Computed values

Within PET-OMat-S (machine-learned potential), rhombohedral ordered In0.5Ga0.5N in R-3m, No. 166 is found to have a ΔEf of 0.16 eV per atom. Within PET-OMat-S (machine-learned potential), orthorhombic Mo3Ga in Cmmm, No. 65 is found to have a ΔEf of 0.01 eV per atom. When Mo3Ga (Pm-3n) is measured, the formation enthalpy is -66.4 kJ/mol (powder, high-temperature direct synthesis calorimetry). Within DFT-PBEsol, trigonal Hg2Zn4Se5Te in P3m1, No. 156 is found to have a ΔEf of -0.43 eV per atom. tetragonal HfTaSi2 in P4/mmm, No. 123 was studied in DFT (r2SCAN), where its ΔEf equals -0.31 eV per atom.